Calculated properties

According to SevenNet-0 (machine-learned potential), CuScSi2O6 (R32, rhombohedral) has an average volume per atom of 8.9 Å^3/atom.
At the r²SCAN level, CdO (R3m) (+2% uniaxial strain along [0001]) shows a lattice parameter a of 3.590 Å, a c-axis lattice parameter of 26.40 Å, a volumetric mass density of 6.512 g cm⁻³, a mean nearest-neighbor separation of 2.197 Å, a shortest Cd–neighbor distance in the first coordination shell of 2.196 Å and a maximum distance from Cd to its first-shell neighbors of 2.210 Å. As measured, unstrained CdO (Fm-3m) has a density of 8 g/cm³.
According to r²SCAN, rock-salt CdS (Fm-3m) (+1% biaxial strain in the (110) plane, other dimensions held) has an E_strain of 2.327 meV atom⁻¹ and a mean biaxial stress (tension positive) of 1.802 GPa.
At the PET-OMat-S (machine-learned potential) level, MgGa2Ge (P4/mmm) (remark: doubtful: it relaxed to a cell whose proportions differ from the given one's by over 8%) shows a formation enthalpy of -0.05 eV/atom.
At the HISS level, Hf3ZrTi2Au3Cu3 (Cmm2, orthorhombic) (uniaxially strained by +2.4% along [001]) shows an average volume per atom of 17.5 Å^3/atom.
At the BEEF-vdW level, ScZrP2 (P4/mmm, tetragonal) (remark: without LO-TO splitting) shows a highest phonon wavenumber at q = 0 (without LO–TO splitting) of 332 1/cm.
According to rVV10, ordered Zr0.5Ti0.5Te2 (P2/m, monoclinic) (pressure: 1.5 GPa) has an electronic DOS in a window of about ±0.2 eV centered on the Fermi energy of 0.400 states/eV per atom.
At the HISS level, HfFeIrAl (F-43m) shows an average volume per atom of 14.4 Å^3/atom.
At the PET-OMat-S (machine-learned potential) level, Fe2CoNi5 (P2/m) shows a polycrystalline transverse sound velocity of 3.200 km/s and an elastic Debye temperature θD of 477.7 K.
At the r²SCAN0 level, CsLi2TeBr (I4mm) shows a calculated Eg of 4.47 eV.
At the GGA-PBEsol level, NiAs-type aluminium phosphide (P6_3/mmc, hexagonal) (remark: without LO-TO splitting) shows a highest phonon wavenumber at q = 0 (without LO–TO splitting) of 436 1/cm.
At the DSH level, ordered K1.5Li0.5O (Pn-3m, cubic) shows a calculated Eg of 4.58 eV.
According to rVV10, ZrNiCuAl (P6_3mc, hexagonal) has an electronic DOS in a window of about ±0.2 eV centered on the Fermi energy of 0.648 states/eV per atom.
At the GGA-PBEsol level, Ti2Mn2Ru (R-3m, rhombohedral) shows an elastic constant C13 of 154.8 GPa, an elastic constant C33 of 371.3 GPa, an elastic constant C44 of 55.33 GPa, a maximum site-projected spin moment of 0.481 μB, a Poisson's ratio (Voigt–Reuss–Hill average) of 0.378 and a longitudinal acoustic velocity (polycrystalline average) of 5.930 km/s.
According to GGA-PBEsol, Zr2PtSi2 (Immm, orthorhombic) has a formation enthalpy of -1.12 eV/atom.
According to HSE, Cs2AcLaSeS3 (Pm, monoclinic) has an average bond length from S to its 3 closest atoms of 2.973 Å and an average bond length from Se to its 3 closest atoms of 3.074 Å.
At the GGA-PBEsol level, AuGe (P6_3/mmc, hexagonal) shows a bulk resistivity at room temperature of 22.1 uOhm cm.
At the GGA-PBEsol level, magnesia (Fm-3m, cubic) (uniaxially strained by +1.6% along [110]) shows an average volume per atom of 9.5 Å^3/atom. Experimentally, unstrained MgO (Fm-3m) has a volume of 9.34 Å³/atom (diffraction).
According to r²SCAN, Ca6Se4S (C2, monoclinic) has a highest zone-center phonon frequency of the computed cell of 250.2 1/cm and a ΔH_mix relative to Ca6S5 (C2/m) and Ca6Se5 (C2/m) of 4.607 meV atom⁻¹.
At the GGA-PBEsol level, ordered In0.5Ga1.5STe2 (P1, triclinic) shows a formation enthalpy of -0.38 eV/atom.
At the rVV10 level, TaMoSSe3 (P3m1, trigonal) shows a formation enthalpy of -0.77 eV/atom.
At the HSE level, BaMgAl (I4/mmm, tetragonal) (uniaxially strained by +2% along [110]) shows a calculated Eg of 0.00 eV.
At the HSE level, ScGeIO6 (P312, trigonal) shows a calculated Eg of 2.75 eV.
At the GFN1-xTB (tight binding) level, Si2Ge3C (Imm2) (+1% biaxial strain in the (001) plane, other dimensions held) shows a lowest Γ-point phonon frequency excluding acoustic modes (imaginary reported as negative) of 78.42 1/cm.
At the GGA-PBEsol level, Sc3Ga4Si2 (P-62m, hexagonal) shows a lowest Γ-point phonon frequency excluding acoustic modes (imaginary reported as negative) of 79.87 1/cm, a phonon-limited basal-plane resistivity at 300 K of 34.06 uOhm cm, a 300 K lattice-scattering resistivity along c of 55.03 uOhm cm, a λep of 0.340 and an electron MFP at 300 K of 5.512 nm.
At the r²SCAN level, Zr6PtBi2 (P-62m, hexagonal) shows an average volume per atom of 22.8 Å^3/atom.
At the rVV10 level, AsOF (Pna2_1, orthorhombic) (remark: doubtful: it relaxed to a cell whose proportions differ from the given one's by over 8%) shows an average volume per atom of 16.5 Å^3/atom.
At the GGA-PBEsol level, Ba2LaRuO6 (P-1, triclinic) (pressure: 4 GPa) (remark: not the ground state) shows a maximum site-projected spin moment of 1.650 μB. Measurements on Ba2LaRuO6 (P-1) at ambient pressure find an ordered moment of 1.96 μB (powder, for Ru, neutron diffraction).
At the GGA-PBEsol level, TiRhAs (F-43m) shows an average volume per atom of 16.5 Å^3/atom. As measured, TiRhAs (Pnma) has a volume of 14.88 Å³/atom (diffraction).
At the optB88-vdW level, ordered ZnSnSb1.5P0.5 (C2, monoclinic) (remark: doubtful: it includes the strain energy of another functional's geometry) shows a ΔH_mix relative to ZnSnP2 (I-42d) and ZnSnSb2 (I-42d) of 19.15 meV atom⁻¹.
At the PET-MAD-S 1.6 (machine-learned potential) level, K2SCl6 (Fm-3m, cubic) shows a G_Hill of 10.84 GPa, a Hill-averaged Young's modulus of 26.91 GPa, an elastic constant C11 of 27.43 GPa, an elastic constant C12 of 12.30 GPa, an elastic constant C44 of 13.79 GPa and a Poisson's ratio (Voigt–Reuss–Hill average) of 0.241.
According to HSE, MoV3C4 (Pmm2) (remark: without LO-TO splitting) has a highest phonon wavenumber at q = 0 (without LO–TO splitting) of 721 1/cm.